First-principles data

ZnNiPCl (I-4m2, No. 119); DFT (PBE); E_f -0.18 eV atom⁻¹
Lu2NiSi4O12 (C2/m, No. 12); PBE+U; atomic volume 12.2 Å³ per atom
GeSiCSn (P3m1, No. 156); rev-vdW-DF2; atomic volume 18.6 Å³ per atom
K2ZrO3 (Pnma, No. 62), +6.75% shear strain between [001] and [010]; GLLB-SC; directional harmonic mean hole mass ⟨1/mh*⟩⁻¹ 2.657 m₀
L11 PtPd, at 3 GPa; EAM (force field); atomic volume 14.6 Å³ per atom
FeCoC2O6 (R-3, No. 148), -2.4% biaxial strain in the (0001) plane, other dimensions held; SevenNet-l3i5 (machine-learned potential); energy relative to the unstrained structure 11.79 meV per atom; mean in-plane stress (negative in compression) -8.373 GPa
SnGeSi4N8 (Pm, No. 6), +2.4% uniaxial strain along [100]; DFT (PBE) (remark: doubtful); directional harmonic mean hole mass ⟨1/mh*⟩⁻¹ 1.364 m₀
orthorhombic Ba2LaCu3O7, +1% uniaxial strain along [001]; PET-OMAD-S (machine-learned potential); energy relative to the unstrained structure 0.450 meV per atom; uniaxial stress (+ tensile, − compressive) 1.105 GPa
CdHgPBr (Pmm2, No. 25), at 4 GPa; vdW-DF-cx; directional harmonic mean hole mass ⟨1/mh*⟩⁻¹ 0.673 m₀
CoAg3Cu2 (P4mm, No. 99), at 4.5 GPa; SCAN; DOS within ~0.2 eV of EF 0.562 states/eV per atom; spin polarization near the Fermi level -48.95 %; largest atomic spin magnetic moment 1.959 μB
B2 TiAu (Pm-3m, No. 221); SevenNet-0 (machine-learned potential); atomic volume 17.6 Å³ per atom [measured: volume = 17.23 Å³/atom (diffraction)]
ordered Mg0.375Zn0.625O (Cm, No. 8); DFT (PBE); E_f -1.88 eV atom⁻¹
ordered Ge0.125Si0.875 (P-4m2, No. 115); GFN1-xTB (tight binding); Debye temperature (elastic) 497.0 K
HfZr2NbO8 (P2/m); DFT (PBEsol); atomic volume 10.6 Å³ per atom
ordered Hf0.5Zr0.5Ni3 (P-6m2, No. 187); DFT (PBEsol); E_f -0.52 eV atom⁻¹
BaNi2Mn2O8 (R-3, No. 148); PBE+U; E_f -1.72 eV atom⁻¹